Simulation summary

ZnO, (0001) in-plane biaxial strain of -2.4%
functional: PET-MAD-S 1.6 (machine-learned potential)
mean atomic volume: 11.5 Å³ per atom
experimental value: unstrained ZnO (P63mc): volume 11.90 Å³/atom (298 K, diffraction)

trigonal HfNb2CN2 (P-3m1, trigonal)
functional: PBEsol
mean atomic volume: 11.0 Å³ per atom

tetragonal Ta3HfC4 (I4/mmm, tetragonal)
functional: rev-vdW-DF2
mean atomic volume: 11.4 Å³ per atom

tetragonal Al3PAs2 (I-4m2, tetragonal)
functional: PET-OMat-S (machine-learned potential)
mean atomic volume: 22.6 Å³ per atom

CuAu-ordered InGaP2 (P-4m2, tetragonal), (001) in-plane biaxial strain of +3%
functional: PBEsol
mean atomic volume: 23.2 Å³ per atom

tetragonal NbRu2 (I4/mmm, tetragonal)
functional: r2SCAN
mean atomic volume: 15.1 Å³ per atom

rock-salt BaS (Fm-3m), -1% biaxial strain in the (001) plane
functional: r2SCAN
mean atomic volume: 32.6 Å³ per atom
experimental value: unstrained BaS (Fm-3m): volume 32.58 Å³/atom (diffraction)

tetragonal B2AsSb (P-4m2, tetragonal)
functional: PBE+D4
mean atomic volume: 15.6 Å³ per atom

hexagonal NbCu (P63/mmc, hexagonal)
functional: PBEsol
mean atomic volume: 16.0 Å³ per atom

WMoN (R3m)
functional: r2SCAN
mean atomic volume: 12.0 Å³ per atom

magnesite (MgCO3) (R-3c)
functional: LDA
mean atomic volume: 9.1 Å³ per atom
experimental value: volume 9.31 Å³/atom (diffraction)

trigonal SiC (P3m1, trigonal), (0001) in-plane biaxial strain of +0.75%
functional: PBEsol
mean atomic volume: 10.9 Å³ per atom
experimental value: unstrained SiC (24-layer polytype, R3m): volume 10.37 Å³/atom (diffraction)